Q: What does MACE-MPA-0 (machine-learned potential) give for ordered PbHf0.5Ti0.5O3 (Pmm2) (remark: without LO-TO splitting)?
A: The highest optical phonon frequency at Γ is 690 1/cm.

Q: What does DFT-PBEsol give for Cd2ZnSeTe2 (P3m1) (+1.5% biaxial strain in the (0001) plane) (remark: without LO-TO splitting)?
A: The highest optical phonon frequency at Γ is 188 1/cm.

Task: estimate the Stillinger-Weber (force field) result for Cd4SSe2Te (Pmm2) (remark: without LO-TO splitting).
Answer: highest optical phonon frequency at Γ 364 1/cm

Task: estimate the MACE-MPA-0 (machine-learned potential) result for ordered PbSn2S1.5Se1.5 (P2/m) (remark: without LO-TO splitting).
Answer: highest optical phonon frequency at Γ 203 1/cm

Task: estimate the MACE-MPA-0 (machine-learned potential) result for In2ScGaO6 (P-6m2) (remark: without LO-TO splitting).
Answer: highest optical phonon frequency at Γ 603 1/cm

Q: What does SevenNet-l3i5 (machine-learned potential) give for Au8Sb3As (P4mm) (remark: without LO-TO splitting)?
A: The highest optical phonon frequency at Γ is 123 1/cm.

Task: estimate the DFT-PBEsol result for InAl2Bi3 (P3m1) (remark: without LO-TO splitting).
Answer: highest optical phonon frequency at Γ 284 1/cm

Q: What does PET-MAD-S 1.6+D3(BJ) (machine-learned potential) give for 2H-CuInO2 (P63/mmc) (+1.6% biaxial strain in the (11-20) plane) (remark: without LO-TO splitting)?
A: The highest optical phonon frequency at Γ is 692 1/cm.
Measurements on unstrained CuInO2 (3-layer polytype, R-3m) find a highest zone-centre phonon of 678 cm⁻¹ (powder, Raman).

Task: estimate the DFT-PBE result for Li3Cd (Fm-3m) (remark: without LO-TO splitting).
Answer: highest optical phonon frequency at Γ 342 1/cm

Task: estimate the DFT-PBEsol result for PbTi2SiO6 (P4mm) (remark: without LO-TO splitting).
Answer: highest optical phonon frequency at Γ 830 1/cm

Task: estimate the DFT (LDA) result for CeO2 (P4_2/mnm) (remark: without LO-TO splitting).
Answer: highest optical phonon frequency at Γ 654 1/cm
In the lab, CeO2 (fluorite, Fm-3m) shows a highest zone-centre phonon of 465 cm⁻¹.

Q: What does SevenNet-l3i5 (machine-learned potential) give for Sc2InN3 (P-3m1) (at 3 GPa) (remark: without LO-TO splitting)?
A: The highest optical phonon frequency at Γ is 629 1/cm.

Task: estimate the GFN1-xTB (tight binding) result for Ge (remark: without LO-TO splitting).
Answer: highest optical phonon frequency at Γ 227 1/cm
When Ge (Fd-3m) is measured, the highest zone-centre phonon is 300.7 cm⁻¹ (diamond, single crystal, 298 K, Raman scattering).

Q: What does DFT (LDA) give for ordered Hg0.5Zn0.5S (P3m1) (remark: without LO-TO splitting)?
A: The highest optical phonon frequency at Γ is 338 1/cm.

Task: estimate the DFT-r2SCAN result for LiIrAl2 (Fm-3m) (on the lattice of LiIrGa2) (remark: without LO-TO splitting).
Answer: highest optical phonon frequency at Γ 448 1/cm

Q: What does MACE-MPA-0 (machine-learned potential) give for LiC (Immm) (+1% biaxial strain in the (001) plane) (remark: without LO-TO splitting)?
A: The highest optical phonon frequency at Γ is 1764 1/cm.
In experiments on unstrained LiC (Immm), the highest zone-centre phonon is 1872 cm⁻¹ (powder, Raman at room temperature).

Task: estimate the SevenNet-0 (machine-learned potential) result for Fe2Co5Pd3 (P3m1) (remark: without LO-TO splitting).
Answer: highest optical phonon frequency at Γ 326 1/cm

Task: estimate the PET-OMat-S (machine-learned potential) result for Rb2CdHfSe4 (P-6m2) (remark: without LO-TO splitting).
Answer: highest optical phonon frequency at Γ 240 1/cm

Task: estimate the DFT-PBEsol result for Cs2ClBr (P4/mmm) (remark: without LO-TO splitting).
Answer: highest optical phonon frequency at Γ 94 1/cm

Q: What does DFT-PBE give for AlB2N3 (Imm2) (+2.25% shear strain between [010] and [001]) (remark: without LO-TO splitting)?
A: The highest optical phonon frequency at Γ is 944 1/cm.

Q: What does PET-OMat-S (machine-learned potential) give for Cu11Ni (P-6m2) (remark: without LO-TO splitting)?
A: The highest optical phonon frequency at Γ is 266 1/cm.

Task: estimate the PET-OMat-S (machine-learned potential) result for Ru3Co2Ni (P-3m1) (remark: without LO-TO splitting).
Answer: highest optical phonon frequency at Γ 254 1/cm

Q: What does SevenNet-l3i5 (machine-learned potential) give for ScGaO3 (R32) (+2.4% biaxial strain in the (0001) plane, other dimensions held) (remark: without LO-TO splitting)?
A: The highest optical phonon frequency at Γ is 586 1/cm.

Task: estimate the PET-OMAD-S (machine-learned potential) result for SbGaS2Te (Imm2) (remark: without LO-TO splitting).
Answer: highest optical phonon frequency at Γ 326 1/cm

Task: estimate the DFT-PBEsol result for MgZn2O3 (I-4m2) (remark: without LO-TO splitting).
Answer: highest optical phonon frequency at Γ 579 1/cm

Task: estimate the PET-OMat-S (machine-learned potential) result for YScInN3 (P3m1) (+2.4% shear strain between [11-20] and [0001]) (remark: without LO-TO splitting).
Answer: highest optical phonon frequency at Γ 575 1/cm

Task: estimate the DFT-PBEsol result for ordered Hf0.5Zr0.5Se2 (I-4m2) (remark: without LO-TO splitting).
Answer: highest optical phonon frequency at Γ 205 1/cm

Task: estimate the SevenNet-l3i5 (machine-learned potential) result for ZnO (remark: without LO-TO splitting).
Answer: highest optical phonon frequency at Γ 512 1/cm
When it is measured, the highest zone-centre phonon is 552 cm⁻¹ (the silent B1 mode, at 10 K, by inelastic neutron scattering, on a single crystal).

Q: What does DFT-PBEsol give for ordered AlAs0.875Sb0.125 (Pm) (remark: without LO-TO splitting)?
A: The highest optical phonon frequency at Γ is 370 1/cm.

Task: estimate the DFT-PBE result for antifluorite Li2Te (remark: without LO-TO splitting).
Answer: highest optical phonon frequency at Γ 294 1/cm

Q: What does DFT-PBE give for ZrSiS (P4/nmm) (remark: without LO-TO splitting)?
A: The highest optical phonon frequency at Γ is 343 1/cm.
As measured, it has a highest zone-centre phonon of 347 cm⁻¹ (tetragonal PbFCl-type, single crystal, 300 K, Raman spectroscopy).

Task: estimate the PET-OMat-S (machine-learned potential) result for Co4B3 (C2/c) (remark: without LO-TO splitting).
Answer: highest optical phonon frequency at Γ 720 1/cm